Calculations on spinel Sn3N4 in Fd-3m with r²SCAN yield a volume of 13.2 Å³ per atom.
Calculations on Ni<sub>2</sub>Mn<sub>3</sub>Y in P6/mmm, No. 191 with r²SCAN yield a volume of 15.6 Å³ per atom.
Calculations on Ni2TeS2 in Pmn21 with r2SCAN+rVV10 yield a volume of 19.6 Å³ per atom.
With r²SCAN, we obtain for PdO<sub>2</sub> in P-3m1, No. 164 a volume of 11.8 Å³ per atom.
Calculations on GeNb<sub>2</sub>O<sub>7</sub> in P1, No. 1 with r2SCAN+rVV10 yield a volume of 11.0 Å³ per atom.
Calculations on Cu<sub>2</sub>NiZr in Cmcm, No. 63 with r²SCAN yield a volume of 14.0 Å³ per atom.
Calculations on MoSnSe<sub>5</sub> in P1, No. 1 with r2SCAN+rVV10 yield a volume of 26.4 Å³ per atom.
Calculations on rhombohedral FeF<sub>3</sub> with r2SCAN+U yield a volume of 12.8 Å³ per atom. When it is measured, the volume is 12.98 Å³/atom (diffraction).
Calculations on V<sub>3</sub>BO in Cmcm, No. 63 with r²SCAN yield a volume of 9.9 Å³ per atom.
Calculations on MgTe2I6 in Fddd with r2SCAN+rVV10 yield a volume of 43.4 Å³ per atom.
With r²SCAN, we obtain for Li4NiCuN2 in P-3m1 a volume of 10.7 Å³ per atom.
With r2SCAN+rVV10, we obtain for YAl3S6 in Cc a volume of 22.5 Å³ per atom.
With r²SCAN, we obtain for Ba<sub>2</sub>LuO<sub>5</sub> in Cm, No. 8 a volume of 16.6 Å³ per atom.
Calculations on InIr<sub>5</sub> in P2/m, No. 10 (no spin) with r²SCAN yield a volume of 15.0 Å³ per atom.
Calculations on Rb3Ba7Ni5Ir5O30 in R3m with r²SCAN yield a volume of 13.7 Å³ per atom.
Calculations on GaS2 in P-4m2 with r2SCAN+rVV10 yield a volume of 24.7 Å³ per atom.
Calculations on Cu<sub>2</sub>PtP<sub>2</sub> in P2<sub>1</sub>/c, No. 14 with r2SCAN+rVV10 yield a volume of 14.6 Å³ per atom.
With r²SCAN, we obtain for AuPtAgO<sub>2</sub> in P-3m1, No. 164 a volume of 15.1 Å³ per atom.
With r²SCAN, we obtain for alpha-AlNaO<sub>2</sub> a volume of 9.4 Å³ per atom.
With r²SCAN, we obtain for Ti<sub>5</sub>Ca<sub>2</sub>O<sub>12</sub> in P-1, No. 2 a volume of 11.0 Å³ per atom.
With r2SCAN+U+rVV10, we obtain for Rb7Mn2I11 in C2/c a volume of 46.4 Å³ per atom.
With r2SCAN+rVV10, we obtain for SnPb<sub>2</sub>O<sub>4</sub> in Pbam, No. 55 a volume of 17.1 Å³ per atom.
With r2SCAN+rVV10, we obtain for Zr<sub>2</sub>SiSe<sub>6</sub> in Pm, No. 6 a volume of 26.3 Å³ per atom.
With r²SCAN, we obtain for Au<sub>5</sub>La<sub>3</sub>Si<sub>2</sub> in P4/mmm, No. 123 a volume of 23.7 Å³ per atom.